Calculated properties

We ran r2SCAN on Mg2Al (P-62m) and found that its density is 2.06 g/cm³, its energy above competing phases is 27 meV/atom, its cohesive energy is 2.33 eV/atom and its states at Fermi level is 0.37 per eV per atom. We ran r2SCAN on BaPbCu2F8 (No. 97) and found that its volume is 15.5 Å³ per atom. We ran HSE06 on CsLiCd2Te3 (No. 17) and found that its calculated least direct gap is 2.11 eV. We ran PBE on TlTm2SCl5 (No. 2) and found that its volume is 30.1 Å³ per atom. When CoSO4·H2O (No. 15) is calculated with r2SCAN+U, the calculated band gap is 3.69 eV. When beta-YbAlB4 is calculated with r2SCAN, the magnetic moment is 0.00 μB per atom. We ran PBE on CaPtIn (Pnma) and found that its magnetic moment is 0.00 μB per atom. When Ge2MoCl7 (No. 143) is calculated with r2SCAN+D4, the calculated band gap is 1.85 eV. When Cs2AgF6 (No. 139) is calculated with HSE06, the calculated band gap is 2.28 eV. When Pa2Mo3Al (No. 194) is calculated with PBE, the magnetic moment is 0.00 μB per atom. When Hf2N2S (P-3m1) is calculated with r2SCAN, the bulk modulus is 178 GPa. We ran HSE06 on LuPaO4 (No. 123) and found that its calculated least direct gap is 4.20 eV. We ran r2SCAN on KMoF3 (No. 140) and found that its spin polarisation of a current along its best direction is 0.0 %, its largest altermagnetic splitting is 0.00 eV, its mean altermagnetic splitting is 0.000 eV and its lead of the best altermagnetic order over the best other is -39.1 meV per magnetic atom. When MgCrAs2 (P-3m1) is calculated with r2SCAN, the magnetic moment is 0.63 μB per atom. When CrMo(PO4)2 (No. 12) is calculated with r2SCAN, the largest atomic moment is 2.37 μB, the magnetisation is 0.00 T and the lead of parallel spins over the best other order is -31 meV per magnetic atom. We ran HSE06 on cuprous mercuric iodide (No. 111) and found that its calculated band gap is 1.43 eV. When Cu2HgI4 (I-42m) is measured, the band gap is 1.96 eV (film, optical measurement).